{"formula": "L12 Fe3Ni(111) surface", "case": "8.3 Å thick", "xc": "WC", "D(E) averaged from about 0.2 eV below to about 0.2 eV above E_F [states/eV per atom]": 1.237, "spin polarization near the Fermi level [%]": -63.78, "largest atomic spin magnetic moment [μB]": 2.699}
{"formula": "triclinic Mg2B2O5", "case": "N substitutional on O (N_O) (site 1 of 5), 10% N substitution", "xc": "DFT (PBE)", "calculated widest gap in the density of states around E_F [eV]": 3.184, "calculated energy separation between the highest filled and lowest empty states [eV]": 0.907}
{"formula": "NiWO4", "sg": "#13", "measured": "volume 10.65 Å³/atom (diffraction)", "xc": "DFT (PBE)", "volume per atom [Å³/atom]": 10.9}
{"formula": "1T-PtTe2", "xc": "DFT-LDA", "remark": "doubtful", "D(E) averaged from about 0.4 eV below to about 0.4 eV above E_F [states/eV per atom]": 0.386}